Simulation summary

Calculations on Sn$_3$S$_4$Se$_2$ in P$\bar{3}$m1 with PBE+D3(BJ) yield an a-axis length of 3.726 Å and a cell length c of 17.74 Å. With PW91, we obtain for a (11$\bar{2}$0) slab of Mg$_2$Zn$_3$S$_3$Se$_2$ in R3m (film thickness 5.9 Å) (remark: doubtful: it includes the strain energy of another functional's geometry) a surface energy per unit area of 0.5 J/m2. Calculations on Ca$_4$Si$_5$Ge$_3$ in R3m with AM05 yield a D(E) averaged from about 0.4 eV below to about 0.4 eV above E$_F$ of 0.273 states/eV per atom. With PET-OMat-S (machine-learned potential), we obtain for PtNi$_3$Ge$_2$Si$_2$ in Amm2 a VRH shear modulus G of 50.35 GPa, a VRH Young's modulus of 135.9 GPa and a polycrystalline Poisson's ratio ν (Hill average) of 0.350. With DFT-PBEsol, we obtain for a (100) slab of InGa$_2$N$_3$ in Cmc2$_1$ (film thickness 5.0 Å) an ionization energy of 6.0 eV. With SevenNet-l3i5 (machine-learned potential), we obtain for D023 zirconium trialuminide in I4/mmm a formation energy per atom of -0.5 eV atom⁻¹. When it is measured, the formation enthalpy is -206.4 kJ/mol (D023 tetragonal (tI16), 298 K, solution calorimetry in liquid Al). Calculations on neutral C at an interstitial site (C$_{\mathrm{i}}$) in CsCl-type ruthenium aluminide (32-atom supercell) with DFT-r2SCAN yield a largest displacement magnitude among host-lattice atoms of 0.429 Å. Calculations on TiMoAl$_6$ in C2/m with PET-OMAD-S (machine-learned potential) (remark: without LO-TO splitting) yield a top zone-centre optical mode of 360 cm-1. With DFT-PBEsol, we obtain for zinc germanium nitride in R$\bar{3}$m an ω$_{max}$(Γ) of the simulation cell of 626.8 cm-1. Calculations on a (11$\bar{2}$0) slab of Sn$_2$Si$_3$C$_2$Ge$_3$ in R3m (film thickness 7.5 Å) with DFT-r2SCAN (remark: doubtful: the average over energy may be far from the value at the Fermi level itself, and can even change the other way) yield a D(E) averaged from about 0.2 eV below to about 0.2 eV above E$_F$ of 0.233 states/eV per atom. Calculations on Hf3CN2 in Immm with DFT-PBE yield a volume of 12 Å3/atom. Calculations on a (001) slab of pyrite-type palladium diantimonide (film thickness 6.5 Å) with AM05 (remark: doubtful) yield a D(E) averaged from about 0.2 eV below to about 0.2 eV above E$_F$ of 0.274 states/eV per atom. Calculations on a (110) slab of B2 HfCo in Pm$\bar{3}$m (film thickness 11.2 Å) with DFT-PBE yield a surface energy per unit area of 1.7 J/m2. Calculations on the (010) surface of TaWGe2Si2 in Amm2 (9.3 Å film) with DFT-PBE yield a work function of 4.2 eV. With DFT-r2SCAN, we obtain for a (11$\bar{2}$0) slab of wurtzite magnesium telluride (film thickness 11.5 Å) an electron affinity of 2.9 eV. Calculations on HfVO$_4$ in I$\bar{4}$m2 with DFT-PBE yield a largest on-site spin moment of 1.180 μ_B.